Calculated properties

Within PBEsol, Ru3Ir2Co (#164) (+1.5% uniaxial strain along [0001], other dimensions held) is found to have a DOS within ~0.2 eV of EF of 1.069 states/eV per atom, a spin polarisation near the Fermi level of -8.81 %, a maximum spin magnetic moment on a single atom of 1.370 μB, an energy difference ΔE with respect to the unstrained lattice of 5.571 meV/atom and a uniaxial stress σ (positive in tension) of 9.176 GPa.

Zr2TiSiO8 (#119) was studied in SevenNet-l3i5 (machine-learned potential), where its volume per atom equals 12.0 Å3/atom.

In5Al3P8 (R3m) (R3m order with 12% unlike pairs) was studied in SevenNet-0 (machine-learned potential), where its volume per atom equals 24.1 Å3/atom.

Within PBE+D3(BJ), ScInSe3 (#156) is found to have a CBM effective mass of 0.66 m0.

Within PBEsol, Sc2InAlN4 (R-3m) (R-3m order with 40% unlike pairs) is found to have a length of lattice vector a of 3.145 Å, a unit-cell edge length c of 30.36 Å, a crystallographic density Dx of 5.512 g cm⁻³ and a nearest-neighbor distance averaged over all atoms of 2.190 Å.

Within PBE, IrCu5Al6 (#47) is found to have a ΔHf of -0.32 eV per atom.

A 2D sheet of HfMoSe2Te2 was studied in MACE-MPA-0 (machine-learned potential), where its ΔHf equals -0.67 eV per atom.

Within LDA, GeAs2S2Te2 (#44) (at 2 GPa) is found to have a theoretical energy band gap of 0.00 eV.

Within PBEsol, Ag5F3Cl2 (#166) (at 3 GPa) is found to have a volume per atom of 15.0 Å3/atom.

Within LDA, HfO2 (P42/nmc) (+2.25% biaxial strain in the (001) plane) is found to have a strain perpendicular to the (001) plane of -0.866 %.

Within revPBE+D3(BJ), GaAlN2 (P3m1) (+2.4% biaxial strain in the (0001) plane, other dimensions held) is found to have a CBM effective mass of 0.23 m0.

Au3As (#221) was studied in PBE+D3, where its volume per atom equals 17.6 Å3/atom.

Ba3Zr2S4Te3 (#107) (at 6 GPa) was studied in PBE, where its volume per atom equals 28.6 Å3/atom.

Si2CN4 (Aea2) was studied in PBEsol, where its maximum first-shell bond length around silicon equals 1.735 Å.

Within PBEsol, InGaAlSb3 (#156) is found to have a lowest zone-center optical phonon frequency (negative if imaginary) of 32.70 cm^-1.

InGaAlP3 (#8) was studied in SevenNet-0 (machine-learned potential), where its volume per atom equals 22.5 Å3/atom.

Pt3Hg (Pm-3m) (+1.6% biaxial strain in the (111) plane) was studied in PET-OMAD-S (machine-learned potential), where its volume per atom equals 16.2 Å3/atom.

Within GW (G0W0@PBE), YGaAlN3 (#8) (+3% uniaxial strain along [100]) is found to have a theoretical energy band gap of 3.51 eV.

AgMnO2 (Cmcm) (+2% biaxial strain in the (001) plane) was studied in PBEsol, where its theoretical energy band gap equals 0.00 eV. Experimentally, unstrained AgMnO2 (C2/m) has a band gap of 1.43 eV (powder, indirect optical transition).

Within PBE, Pt3Ag (#65) is found to have a volume per atom of 15.9 Å3/atom. In the lab, Pt3Ag (Pm-3m) shows a volume of 14.83 Å³/atom (diffraction).

Within PBEsol, Na2FeO3 (#36) (-0.5% biaxial strain in the (001) plane) is found to have a theoretical minimum vertical band gap of 0.311 eV.

Within LDA, AgCu3Au2Sn2 (#38) (on the lattice of AgCu3Ni2Sn2) is found to have a theoretical energy band gap of 0.00 eV.

Within HSE06@PBE, Li2TaNbO6 (#148) (+1% biaxial strain in the (0001) plane) is found to have a theoretical energy band gap of 4.69 eV.

Sn3Ge3N8 (P-6) (+2% uniaxial strain along [1-100]) was studied in PBEsol (remark: doubtful: the differences between the cells may be largely numerical noise or rounding), where its CBM effective mass equals 0.16 m0.